{"formula": "BaPO₃F", "sg": "P2₁/c", "xc": "HSE06", "calculated direct gap Eg^dir [eV]": 7.32}
{"formula": "MnTaO₄", "sg": "P1̄", "xc": "HSE06", "calculated direct gap Eg^dir [eV]": 3.03}
{"formula": "rucklidgeite (PbBi₂Te₄)", "lab value": "band gap = 0.23 eV (an indirect gap, at 17 K, by angle-resolved photoemission, on a single crystal)", "xc": "HSE06", "calculated direct gap Eg^dir [eV]": 0.94, "calculated band gap including spin-orbit coupling [eV]": 0.10}
{"formula": "CuGeON", "sg": "Pmc2₁", "xc": "HSE06", "calculated direct gap Eg^dir [eV]": 2.58}
{"formula": "Ba₃Sn₂S₇", "sg": "P2₁/c", "xc": "HSE06", "calculated direct gap Eg^dir [eV]": 3.33, "calculated band gap including spin-orbit coupling [eV]": 3.31}
{"formula": "Ca3Zn3Te2O12", "sg": "Ia-3d", "xc": "HSE06", "calculated direct gap Eg^dir [eV]": 4.29}
{"formula": "PbCu₂SiS₄", "sg": "P3₂21", "lab value": "PbCu2SiS4 (α, trigonal): band gap = 1.69 eV", "xc": "HSE06", "calculated direct gap Eg^dir [eV]": 2.50, "calculated band gap including spin-orbit coupling [eV]": 1.42}
{"formula": "thortveitite-type Co₂P₂O₇", "xc": "r2SCAN", "calculated direct gap Eg^dir [eV]": 1.74}
{"formula": "Hg₂NiTeO₆", "sg": "R3̄", "xc": "HSE06", "calculated direct gap Eg^dir [eV]": 1.92, "calculated band gap including spin-orbit coupling [eV]": 1.91, "calculated density [g cm⁻³]": 9.58, "energy above the convex hull of competing phases [meV/atom]": 70}
{"formula": "ZnInAsSe", "sg": "R3m", "xc": "HSE06", "calculated direct gap Eg^dir [eV]": 0.98}
{"formula": "SrZn₂N₂", "sg": "P3̄m1", "lab value": "band gap = 1.6 eV (powder)", "xc": "HSE06", "calculated direct gap Eg^dir [eV]": 1.65, "calculated band gap including spin-orbit coupling [eV]": 1.65, "calculated density [g cm⁻³]": 6.09, "energy above the convex hull of competing phases [meV/atom]": 14}
{"formula": "Ag₂HgSiTeS₃", "sg": "Cm", "xc": "HSE06+D3", "calculated direct gap Eg^dir [eV]": 1.44, "calculated band gap including spin-orbit coupling [eV]": 1.20, "calculated density [g cm⁻³]": 5.98, "energy above the convex hull of competing phases [meV/atom]": 71}